First-principles data

PET-MAD-S 1.6 (machine-learned potential) predicts that C3 Ge1 Si4 [P3m1] has an atomic volume of 13.2 Å^3/atom. PET-OMat-S (machine-learned potential) predicts that HfTiO4 [Pc] has an atomic volume of 11.0 Å^3/atom. PET-OMAD-S (machine-learned potential) gives Cd1 Se3 Te3 Zn5 [Cm] an atomic volume of 26.1 Å^3/atom. PBEsol predicts that Ce1 S2 Ti1 [R-3m] has an atomic volume of 18.0 Å^3/atom. PET-MAD-S 1.6 (machine-learned potential) gives Al4 As3 Sb1 [Pmm2] an atomic volume of 24.5 Å^3/atom. MACE-MPA-0 (machine-learned potential) predicts that Hg2 S1 Te1 [Pmn21] has an atomic volume of 32.0 Å^3/atom. PET-MAD-S 1.6 (machine-learned potential) gives KNa2Au3Sb2 [R3m] an atomic volume of 27.9 Å^3/atom. PET-MAD-S 1.6+D3(BJ) (machine-learned potential) predicts that As1 Ga3 P1 Sb1 [P3m1] has an atomic volume of 23.5 Å^3/atom. PET-OMat-S (machine-learned potential) gives Cd2 S6 Se1 Te1 Zn6 [Pm] an atomic volume of 23.2 Å^3/atom. PET-MAD-S 1.6 (machine-learned potential) gives NbWTi2O8 [Cm] an atomic volume of 12.4 Å^3/atom. PBE predicts that Ti3CN2 [P-3m1] has an atomic volume of 9.8 Å^3/atom. PET-MAD-S 1.6 (machine-learned potential) gives Ge2 Ti1 V1 [Immm] an atomic volume of 15.2 Å^3/atom. PBE gives GaSb-I an atomic volume of 30.0 Å^3/atom. r²SCAN predicts that Cu3Ti-type Cu3Sn has an atomic volume of 14.1 Å^3/atom. In experiments on it, the volume is 14.05 Å³/atom (diffraction). rigid-ion Morse (force field) gives Ba1 O6 Sn1 Sr1 Ti1 [Pmmm] an atomic volume of 13.1 Å^3/atom. MACE-MPA-0 (machine-learned potential) gives alpha-quartz GeO2 [P3221] an atomic volume of 14.4 Å^3/atom. When it is measured, the volume is 13.54 Å³/atom (298 K, diffraction). LDA predicts that Cd3 Te4 Zn1 [P-43m] has an atomic volume of 31.3 Å^3/atom. PET-OMAD-S (machine-learned potential) gives Al1 Ga1 In2 Sb4 [Cm] an atomic volume of 31.7 Å^3/atom. PBEsol predicts that Al2 As8 Ga3 In3 [Pm] has an atomic volume of 24.7 Å^3/atom. PBE+U gives cubic ZnSe an atomic volume of 23.8 Å^3/atom. In the lab, it shows a volume of 22.76 Å³/atom (diffraction). PBEsol predicts that ZrWN2O2 [C2/m] has an atomic volume of 13.9 Å^3/atom. PBEsol predicts that Hg1 Pt2 Te3 [P-3m1] has an atomic volume of 24.2 Å^3/atom. PBEsol gives Ag2 Ge1 S3 [Cmc21] an atomic volume of 21.5 Å^3/atom. Experiment gives it a volume of 22.06 Å³/atom (diffraction). PBE+D3 gives zinc-blende AlAs [F-43m] an atomic volume of 23.1 Å^3/atom. Experimentally, it has a volume of 22.67 Å³/atom (diffraction). PET-MAD-S 1.6+D3(BJ) (machine-learned potential) gives Cd2 Mg2 S1 Se1 Te2 [Pmm2] an atomic volume of 29.3 Å^3/atom. PBE predicts that MgZn4S5 [R3m] has an atomic volume of 20.7 Å^3/atom. r²SCAN predicts that Cd1 Ge1 O6 Si1 Zn1 [R3] has an atomic volume of 10.2 Å^3/atom. LDA predicts that rocksalt YS [Fm-3m] has an atomic volume of 19.7 Å^3/atom. In experiments on it, the volume is 20.65 Å³/atom (diffraction). PBEsol gives alpha-Sn [Fd-3m] an atomic volume of 34.9 Å^3/atom. Experimentally, it has a volume of 34.19 Å³/atom (diffraction). PBE gives ZrNbN2 [P-6m2] an atomic volume of 11.4 Å^3/atom. rev-vdW-DF2 gives A15 Nb3Pb [Pm-3n] an atomic volume of 19.6 Å^3/atom. When it is measured, the volume is 18.30 Å³/atom (diffraction). r²SCAN predicts that As3 In6 P2 Sb1 [Pm] has an atomic volume of 28.6 Å^3/atom.